DFT results

* AlNbHf2 (Fm-3m, No. 225), (2 1 0) surface plane: DFT (r2SCAN) work function 3.85 eV
* GaTi3O (Cmcm, No. 63), (1 3 2) surface plane: DFT (r2SCAN) work function 3.78 eV
* TlNi6Pr12 (Im-3, No. 204), (1 0 0) surface plane, different surface termination, without spin polarization: DFT (r2SCAN) work function 3.10 eV
* Fe8Co (I4/mmm), (332) surface: DFT (r2SCAN) work function 4.12 eV
* Co2LaGe2 (I4/mmm, No. 139), (1 0 3) surface plane: DFT (r2SCAN) work function 3.89 eV
* Mn6Fe7 (R-3m), (20-25) surface: DFT (r2SCAN) work function 4.04 eV
* Fe3Ir4 (C2/m), (31-1) surface: DFT (r2SCAN) work function 5.11 eV
* MgPd4H4 (I4/m), (100) surface: DFT (r2SCAN) work function 4.16 eV
* Ti2Mn3Ge (P63/mmc), (0001) surface: DFT (r2SCAN) work function 4.00 eV
* BiTeSe4 (P2/m, No. 10), (1 1 -1) surface plane: r²SCAN+rVV10 work function 5.13 eV
* Y4GeS3 (R-3m, No. 166), (01-15) surface plane: DFT-PBEsol work function 3.37 eV
* Sr3Ti2O6 (I4/mmm), (101) surface: DFT (r2SCAN) work function 1.81 eV
* Pb3CdZr5 (P63/mcm, No. 193), (11-20) surface plane: DFT (r2SCAN) work function 3.94 eV
* Ti3IrO (Cmcm), (010) surface: DFT (r2SCAN) work function 3.59 eV
* fcc Rh, (1 1 0) surface plane: DFT (r2SCAN) work function 4.49 eV; vs measured: work function 4.8 eV ((110) face)
* Ti3GeN2 (P63/mmc, No. 194), (10-10) surface plane: DFT (r2SCAN) work function 3.30 eV
* CuCo2Fe8 (C2/m, No. 12), (1 1 -1) surface plane: DFT (r2SCAN) work function 3.86 eV
* PdNi2Sc6 (Immm, No. 71), (0 1 1) surface plane, ISPIN = 1: DFT (r2SCAN) work function 3.59 eV
* CaGeN (P4/nmm), (210) surface: r²SCAN+rVV10 work function 3.03 eV
* Al2Th3C2 (I4/mmm, No. 139), (1 0 7) surface plane: DFT (r2SCAN) work function 3.44 eV
* Hg3Bi4Sb2 (C2/m), (130) surface: r²SCAN+rVV10 work function 4.09 eV
* MoZrO4 (Cmmm, No. 65), (1 0 0) surface plane: DFT (r2SCAN) work function 4.14 eV
* YNi6Zn6 (Immm), (011) surface, no spin: DFT (r2SCAN) work function 4.40 eV
* BiSnLa (Cmcm, No. 63), (1 3 0) surface plane: r²SCAN+rVV10 work function 3.78 eV